| Formula | Space group | observed | Functional | Result |
|---|---|---|---|---|
| CaGeSe2 | Pm | - | HSE06 | calculated smallest direct band-gap energy Eg,dir 1.14 eV; calculated electronic band gap Eg with SOC included 1.05 eV |
| C12H14O4Zn | Cc | - | r2SCAN+rVV10 | Pugh's ratio B/G 1.94; longitudinal acoustic velocity 4.44 km s⁻¹; vt 2.46 km s⁻¹; average sound speed v_avg 2.74 km s⁻¹; TD 401 K; minimal lattice thermal conductivity (k_min) 1.3 W/m-K |
| Ga2Pd2Sc | Pmmn | - | r2SCAN | density of states at the Fermi level 0.51 per eV per atom |
| Ti2CdMgO6 | R3 | - | r2SCAN | conduction-band effective mass 3.80 m_e |
| Na3Cs2H5 | C2/m | - | r2SCAN | b-axis hole effective mass 3.1 m_e; hole eff. mass (4° from c) 3.3 m_e; mh at 4° to the (100) plane normal 9.2 m_e |
| CsCu2Sc3Te6 | C2/m | - | r2SCAN+rVV10 | formation energy relative to the convex hull 0.0 meV atom⁻¹; cohesive energy (E_coh) 4.21 eV per atom; ρ_calc 5.54 g/cc; energy of formation including the spin-orbit interaction -1.142 eV per atom |
| C6H20CuNiO16 | P-1 | - | r2SCAN+U+rVV10 | Cu 3d orbital occupancy per atom 9.2; VBM-referenced center of mass of the occupied Cu 3d partial DOS -1.94 eV; Ni 3d orbital occupancy per atom 8.2; VBM-referenced center of mass of the occupied Ni 3d partial DOS -3.03 eV; H 1s orbital occupancy per atom 0.4; VBM-referenced center of mass of the occupied H 1s partial DOS -7.36 eV |
| SnAg2BaSe4 | Ama2 | SnAg2BaSe4 (I222): volume 27.81 Å³/atom (298 K, diffraction) | r2SCAN+rVV10 | mean atomic volume 29 Å^3/atom |
| Cm4O3Br4 | Pmm2 | - | r2SCAN+rVV10 | Cm 6d orbital occupancy per atom 1.4; mean energy of filled Cm 6d states referenced to the top of the valence band -4.80 eV; Cm 5f orbital occupancy per atom 7.1; mean energy of filled Cm 5f states referenced to the top of the valence band -3.91 eV; O 2p orbital occupancy per atom 4.7; VBM-referenced center of mass of the occupied O 2p partial DOS -5.67 eV |
| SnCrLaSrO6 | Pc | - | r2SCAN+U | Pugh's ratio B/G 1.97; longitudinal acoustic velocity 6.68 km s⁻¹; vt 3.67 km s⁻¹; average sound speed v_avg 4.09 km s⁻¹; TD 524 K; minimal lattice thermal conductivity (k_min) 1.4 W/m-K |
| C9H19AlN2 | Pmmn | - | r2SCAN+rVV10 shifted to the HSE06 gap | absorption threshold for vertical transitions at α = 1 μm⁻¹ 3.28 eV; calculated offset of the absorption onset above the band gap 0.03 eV; absorption threshold for vertical transitions at α = 10 μm⁻¹ 3.32 eV; direct absorption coefficient at 589 nm 0.00 per μm; ideal solar conversion efficiency of a 0.5 micron thick PV cell without phonon-assisted absorption 2.4 % |
| CoThSi3 | I4mm | - | r2SCAN | average Bader charge of Th 1.77 e; average Bader charge of Co -0.93 e; average Bader charge of Si -0.28 e |
| Ca3Fe2Cu2As4 | P2/c | - | r2SCAN | mean Ca Bader volume 13.7 Å³; mean Fe Bader volume 14.4 Å³; mean Cu Bader volume 16.9 Å³; mean As Bader volume 28.6 Å³ |
| AlFeF5 | Immm | - | GW (G0W0 from r2SCAN) | calculated smallest direct band-gap energy Eg,dir 6.60 eV; calculated electronic band gap Eg with SOC included 6.58 eV; QP renormalization factor Z_VBM 0.77; Z(CBM) 0.76 |
| Rb2KTl3F6 | C2/m | - | r2SCAN | formation energy from the elements -2.4 eV per atom |
| Np3NaCs4O12 | I4/mmm | - | r2SCAN+U | O 2p orbital occupancy per atom 4.6; VBM-referenced center of mass of the occupied O 2p partial DOS -2.00 eV |